[r²SCAN] dolomite CaMgC2O6: atomic volume = 10.6 Å³/atom; vs observed: volume 10.67 Å³/atom (diffraction)
[r2SCAN+U] ordered In1.5Al0.5O3 (space group Ia-3, no. 206), without spin polarization: calculated min. direct gap = 2.26 eV
[r²SCAN] AlFeCr (space group P3m1, no. 156): theoretical density = 5.86 g/cc, E_compound − E_competing phases = 160 meV atom⁻¹, cohesive energy = 3.95 eV per atom, density of states at the Fermi level = 0.62 per eV per atom
[r2SCAN+U] FeCoF6 (space group P-1, no. 2): theoretical density = 3.30 g/cc, E_compound − E_competing phases = 17 meV atom⁻¹
[r²SCAN] HfSc2N (space group P63/mmc, no. 194): atomic volume = 17.3 Å³/atom
[PBEsol+DMFT at 600 K with a fixed double counting, paramagnetic] FePd2 (space group I4/mmm): DMFT spectral gap in the paramagnetic state = 0.0 eV, largest instantaneous local magnetic moment along one axis from DMFT = 3.03 μ_B, largest long-time local moment (z component, paramagnetic DMFT) = 2.89 μ_B
[r2SCAN+rVV10] AuAs3 (space group I-42d, no. 122), (001)-oriented surface: vacuum work function = 4.89 eV
[G0W0 from r2SCAN] AlBrF4 (space group P21/c, no. 14): smallest direct energy gap from single-shot GW with r²SCAN orbitals and eigenvalues = 6.39 eV, energy of the minimum direct gap above E_g in r²SCAN-based G₀W₀ = 0.08 eV